DFT results

- GeIr (space group No. 194): HSE06 hybrid DFT computed band gap 0.00 eV [expt.: GeIr (Pnma): band gap 0 eV (a metal, no gap)]